Calculated properties

SevenNet-l3i5 (machine-learned potential) run on ordered Zr₀.₅Ti₀.₅O₂ [I4̄m2], under uniaxial strain of +1% in the [110] direction, other dimensions fixed (remark: without LO-TO splitting) finished: highest zone-center phonon frequency = 623 cm-1; vs observed: unstrained Zr0.5Ti0.5O2 (alloy, Pbcn): highest zone-centre phonon = 799 cm⁻¹ (Raman spectroscopy)
GFN1-xTB (tight binding) run on Ge₅Si [Imm2], biaxially strained by +0.5% in the (001) plane (remark: without LO-TO splitting) finished: highest zone-center phonon frequency = 308 cm-1
PBE+D3(BJ) run on rock-salt LaP [Fm-3m], +3% biaxial strain in the (001) plane, other dimensions held (remark: without LO-TO splitting) finished: highest zone-center phonon frequency = 193 cm-1
SevenNet-0 (machine-learned potential) run on BaSi₂ [P6/mmm], 2 GPa (remark: without LO-TO splitting) finished: highest zone-center phonon frequency = 264 cm-1; vs observed: BaSi2 (orthorhombic, Pnma): highest zone-centre phonon = 486 cm⁻¹ (film, Raman microscopy)
PBE+D3(BJ) run on AgI [Fm-3m] (remark: without LO-TO splitting) finished: highest zone-center phonon frequency = 70 cm-1; vs observed: AgI (P63mc): highest zone-centre phonon = 112 cm⁻¹ (nanostructure, Raman scattering)
rVV10 run on ordered WSe₀.₅Te₁.₅ [P3m1], biaxially strained by +1.2% in the (0001) plane (remark: without LO-TO splitting) finished: highest zone-center phonon frequency = 254 cm-1
PET-OMat-S (machine-learned potential) run on Ga₅AlSb₆ [R3] (remark: without LO-TO splitting) finished: highest zone-center phonon frequency = 291 cm-1
MACE-MPA-0 (machine-learned potential) run on LaTiSc2O6 [R32] (remark: without LO-TO splitting) finished: highest zone-center phonon frequency = 663 cm-1
PBE+D3(BJ) run on SiS2-type BeBr₂ (remark: without LO-TO splitting) finished: highest zone-center phonon frequency = 590 cm-1; vs observed: highest zone-centre phonon = 585 cm⁻¹ (powder, Raman spectroscopy)
PBE run on K₂S [Fm3̄m] (remark: without LO-TO splitting) finished: highest zone-center phonon frequency = 161 cm-1
SevenNet-0 (machine-learned potential) run on EuPbTe₂ [R3̄m] (remark: without LO-TO splitting) finished: highest zone-center phonon frequency = 108 cm-1
PET-OMat-S (machine-learned potential) run on Fe5Co3Ni2 [P4/mmm] (remark: without LO-TO splitting) finished: highest zone-center phonon frequency = 268 cm-1
PET-MAD-S 1.6 (machine-learned potential) run on Al₆PAs₂Sb₃ [Pm] (remark: without LO-TO splitting) finished: highest zone-center phonon frequency = 391 cm-1
PET-MAD-S 1.6 (machine-learned potential) run on HfSTe, atomically thin sheet, ε_biax = +2% in plane (remark: without LO-TO splitting) finished: highest zone-center phonon frequency = 266 cm-1
r2SCAN run on BaPbSO₆ [F4̄3m] (remark: without LO-TO splitting) finished: highest zone-center phonon frequency = 766 cm-1
PBEsol run on TiWAl₂ [Cmmm] (remark: without LO-TO splitting) finished: highest zone-center phonon frequency = 363 cm-1
PET-OMat-S+D3(BJ) (machine-learned potential) run on ordered Cd₀.₅Hg₀.₅S₀.₅Te₀.₅ [P3m1], biaxially strained by -0.8% in the (0001) plane (remark: without LO-TO splitting) finished: highest zone-center phonon frequency = 258 cm-1
r2SCAN+D4 run on Li₃Au [Fm3̄m] (remark: doubtful; without LO-TO splitting) finished: highest zone-center phonon frequency = 469 cm-1
PET-OMat-S (machine-learned potential) run on MnCoNi [P3m1] (remark: without LO-TO splitting) finished: highest zone-center phonon frequency = 277 cm-1
PBEsol run on ordered Hf₀.₅Zr₀.₅GeO₄ [I4̄m2], -4.5% (001) biaxial strain, out-of-plane dimension fixed (remark: without LO-TO splitting) finished: highest zone-center phonon frequency = 1014 cm-1
PET-OMat-S (machine-learned potential) run on In₃CuSn [Cm] (remark: without LO-TO splitting) finished: highest zone-center phonon frequency = 160 cm-1
MACE-MPA-0 (machine-learned potential) run on wurtzite InN, biaxially strained by -1.2% in the (112̄0) plane (remark: without LO-TO splitting) finished: highest zone-center phonon frequency = 557 cm-1; vs observed: InN (F-43m): highest zone-centre phonon = 457 cm⁻¹ (film, Raman scattering)
r2SCAN run on TaHg3 [Pm-3m] (remark: without LO-TO splitting) finished: highest zone-center phonon frequency = 130 cm-1
SevenNet-l3i5 (machine-learned potential) run on Pb2ZrTiO6 [P4/mmm] (remark: without LO-TO splitting) finished: highest zone-center phonon frequency = 720 cm-1
EAM (force field) run on Al₂NiAg [R3m] (remark: doubtful: it relaxed to a cell whose proportions differ from the given one's by over 8%; without LO-TO splitting) finished: highest zone-center phonon frequency = 287 cm-1
PBE run on ordered Ta₀.₅Nb₀.₅C [P4/mmm] (remark: without LO-TO splitting) finished: highest zone-center phonon frequency = 597 cm-1
MACE-MPA-0 (machine-learned potential) run on HfSc₃N₄ [Pm3̄m] (remark: without LO-TO splitting) finished: highest zone-center phonon frequency = 503 cm-1
PBE run on ordered PbS₀.₅Se₀.₅, atomically thin sheet, uniaxial strain εyy = -1%, y in-plane and ⊥ shortest lattice vector (remark: without LO-TO splitting) finished: highest zone-center phonon frequency = 235 cm-1
PBE run on elpasolite Cs₂LiLaCl₆, 3 GPa (remark: without LO-TO splitting) finished: highest zone-center phonon frequency = 301 cm-1
PBEsol run on WB₄ [Immm], biaxially strained by +1.5% in the (001) plane (remark: without LO-TO splitting) finished: highest zone-center phonon frequency = 863 cm-1
SevenNet-0 (machine-learned potential) run on Y3AlO6 [R3] (remark: without LO-TO splitting) finished: highest zone-center phonon frequency = 616 cm-1
PBE run on NaFeN [P6₃mc], biaxially strained by -0.5% in the (101̄0) plane (remark: without LO-TO splitting) finished: highest zone-center phonon frequency = 673 cm-1